Computed values

Mg4As3 [I-43d, no. 220], Ag_{Mg} defect, 1 out of 16
functional: PET-OMat-S (machine-learned potential)
substitution energy: 1.3 eV

CaNiAl, (010) film, about 8 Å thick (on the ordered crystal's own axes), with Pd for the outermost Ni
functional: HSEsol
density of states within about 0.2 eV of the Fermi level: 0.303 states/eV per atom

La2NiAgZn [P21/m], (001) surface, 13.8 Å film
functional: SG4
work function: 2.8 eV

Sc4Pt3Ga [R-3m, no. 166], In_{Ga} defect, 1 out of 4
functional: HSE06 hybrid DFT
density of states within about 0.4 eV of the Fermi level: 0.433 states/eV per atom

Pt5Al3 [Pbam], Ni substituting for Pt (next to 5 Al and 7 Pt), 1 in 20
functional: r²SCAN+rVV10
density of states within about 0.4 eV of the Fermi level: 0.287 states/eV per atom

CuMn2Sn2 [P2/c, no. 13], Sb_{Sn} defect (6-fold site), 1 out of 12
functional: r²SCAN+rVV10
remark: doubtful: it includes the strain energy of another functional's geometry
substitution energy: -0.1 eV

In4GaAlN6 [P3], neutral O interstitial, 36-atom cell, from the pure elements
functional: HSE06 hybrid DFT
remark: doubtful: it includes the strain energy of another functional's geometry
formation energy: 0.5 eV

NbCo2 [Fd-3m, no. 227], Fe_{Nb} defect, 1 out of 8
functional: HSE06 hybrid DFT
remark: doubtful: it includes the strain energy of another functional's geometry
substitution energy: -9.8 eV

4H-SnS2, Cr_{Sn} defect, 1 out of 8
functional: rVV10
remark: doubtful: the cell isn't fully relaxed
substitution energy: 0.0 eV

Ga4SiO8 (001) [C2/m, no. 12], 22.6 Å thick film
functional: HSE06 hybrid DFT
calculated smallest direct gap: 2.951 eV

Cd4HgS4Se [Cm, no. 8], V_{S}^{×} defect (site 1 of 4), 30-atom simulation cell
functional: HSE06 hybrid DFT
mean outward shift of the defect site's first shell of neighbours: -0.245 Å
largest shift of a host atom: 0.667 Å

GaAl3P4 [Amm2]
functional: HSE06 hybrid DFT
calculated widest gap near the Fermi level: 2.287 eV
calculated gap between filled and empty levels: 2.287 eV

CaMg14Hf [P-6m2]
functional: r²SCAN+SOC
density of states within about 0.4 eV of the Fermi level: 0.519 states/eV per atom

CaPd2InGa [P4/nmm, no. 129]
functional: DFT (PBEsol)
formation energy: -0.7 eV per atom

K2NiF4-type Ca2SiO4
functional: MACE-MPA-0 (machine-learned potential)
volume: 11 Å³ per atom
measured: Ca2SiO4 (P21/c): volume = 12.37 Å³/atom (diffraction)

Ga3NPSb (11-20) [P3m1, no. 156], 5.6 Å thick film
functional: HSE06 hybrid DFT
remark: doubtful: it includes the strain energy of another functional's geometry
surface energy: 0.3 J/m²